First-principles data

[SevenNet-l3i5+D3(BJ) (machine-learned potential)] In4N3P (No. 215), neutral vacancy on the P sublattice, 32-atom supercell, elemental reference states: E_form = 1.35 eV
[MACE-MPA-0 (machine-learned potential)] CsKH2F4 (I422), neutral Cs-on-K antisite, under -1.5% of biaxial strain in the (001) plane, 32-atom cell, from the pure elements: E_form = -0.07 eV
[SevenNet-l3i5+D3(BJ) (machine-learned potential)] beta-silicon nitride (No. 176), O substitutional on N (site 2 of 2), substituted fraction x = 1/16: substitutional energy = -0.97 eV
[rSCAN] LaB6 (Pm-3m): D(E) averaged from about 0.4 eV below to about 0.4 eV above E_F = 0.128 states/eV per atom
[GGA-PBEsol] GaTa3Zn (No. 65): formation energy per atom = -0.14 eV/atom
[LDA+U] TiHfSrBaO6 (No. 82) (remark: doubtful): directionally averaged hole effective mass (harmonic mean) = 1.273 m_0
[GGA-PBE] HgBaO2 (No. 166): volume = 24.7 Å³ per atom; vs observed: HgBaO2 (P6322): volume = 20.59 Å³/atom (diffraction)
[DFT-LDA] Bi3SbTe6 (P1), P substituting for Te (site 1 of 6), 1 in 18 (remark: doubtful: it includes the strain energy of another functional's geometry): substitutional energy = 1.22 eV
[GGA-PBE] Cu2InAlO4 (C2/m): volume = 12.3 Å³ per atom
[MS2] SnC2Si2 (No. 8) (remark: doubtful: it includes the strain energy of another functional's geometry): formation energy per atom = 0.56 eV/atom
[GGA-PBE] A15 AlMo3 (No. 223), neutral vacancy on the Al sublattice, 32-atom host supercell, Al-rich regime: E_form = 3.68 eV
[GGA-PBEsol] InScO3 (No. 155), neutral interstitial Cu, 40 atoms per supercell: largest displacement magnitude among host-lattice atoms = 0.280 Å
[r2SCAN+rVV10] Ti3N2 (No. 167): D(E) averaged from about 0.2 eV below to about 0.2 eV above E_F = 0.404 states/eV per atom
[GGA-PBEsol] vacancy-ordered double perovskite cesium hexabromoplatinate, (110)-oriented surface, thickness t = 11.3 Å: ionization energy = 6.30 eV
[GGA-PBEsol] cotunnite (lead(II) chloride): volume = 25.5 Å³ per atom; vs observed: volume = 25.91 Å³/atom (diffraction)
[GGA-PBEsol] ordered AlAs0.875Sb0.125 (No. 6), neutral antisite Al on the As sublattice (site 6 of 7), 32 atoms per supercell (remark: doubtful): calculated max. energy gap near E_F = 0.581 eV
[revPBE] hcp Tc (P63/mmc), (0001) surface, 8.8 Å film: calculated VBM–CBM gap = 0.00 eV; vs observed: bulk Tc (hcp, P63/mmc): band gap = 0 eV (a metal, no gap)
[GGA-PBEsol] Bi2Cl5F (No. 139) (remark: doubtful: the cell and its end members may not have kept one structure): ΔH_mix relative to BiF3 (Pm-3m) and BiCl3 (Pm-3m) = 14.75 meV per atom
[GGA-PBEsol] copper(II) oxide (No. 131), (101)-oriented surface, thickness t = 10.1 Å: D(E) averaged from about 0.2 eV below to about 0.2 eV above E_F = 0.596 states/eV per atom
[GGA-PBEsol] stishovite (silicon dioxide), (100)-oriented surface, thickness t = 14.7 Å: mean distance to the closest neighbouring atom = 1.757 Å, slab thickness between the outermost nuclei = 14.45 Å, smallest interatomic separation = 1.701 Å
[SevenNet-l3i5 (machine-learned potential)] ruthenium arsenide (No. 62), (001)-oriented surface, thickness t = 6.3 Å: surface energy σ = 1.08 J m-2
[DFT-LDA] ZrO2 (C2/m), (100) surface, 12.6 Å film: ionization energy = 7.31 eV
[r²SCAN] CuBiOTe (P4/nmm), (100) surface, 6.0 Å film: work function Φ = 3.64 eV
[GGA-PBE] AgCuNiSn (F-43m), (110) surface, 6.7 Å film: surface energy σ = 0.89 J m-2
[GGA-PBEsol] AlBNSb (R3m): volume = 14.4 Å³ per atom
[MACE-MPA-0 (machine-learned potential)] rock-salt MgS (Fm-3m): volume = 17.7 Å³ per atom; vs observed: volume = 17.61 Å³/atom (diffraction)
[HSE] cubic silver(I) oxide, (111)-oriented surface, thickness t = 5.4 Å: calculated VBM–CBM gap = 1.59 eV; vs observed: bulk Ag2O (Pn-3m): band gap = 1.2 eV (approximate value)
[r²SCAN] MoTaW2Se8, free-standing 2D crystal (remark: doubtful): D(E) averaged from about 0.4 eV below to about 0.4 eV above E_F = 0.347 states/eV per atom
[r²SCAN] WSiC2 (No. 156), Al substitutional on Si (site 2 of 3), substituted fraction x = 1/12: D(E) averaged from about 0.4 eV below to about 0.4 eV above E_F = 0.322 states/eV per atom
[WC] Al2Ga3InN6 (No. 8), neutral vacancy on the Al sublattice (site 1 of 2), 36 atoms per supercell: net spin magnetisation per cell = 3 μ_B, maximum atom-resolved spin moment = 0.237 μ_B
[HSE] ordered AlP0.75As0.25 (No. 8), neutral vacancy on the P sublattice (site 3 of 3), 32 atoms per supercell: calculated max. energy gap near E_F = 1.518 eV, calculated electronic gap between occupied and empty levels = 0.000 eV
[GGA-PBEsol] Co6Rh4PtIr (No. 1): D(E) averaged from about 0.4 eV below to about 0.4 eV above E_F = 1.269 states/eV per atom, degree of spin polarisation around E_F = -5.91 %, maximum atom-resolved spin moment = 1.869 μ_B, ΔH_mix relative to IrRh2Co3 (Cm) and PtRh2Co3 (Cm) = 4.027 meV per atom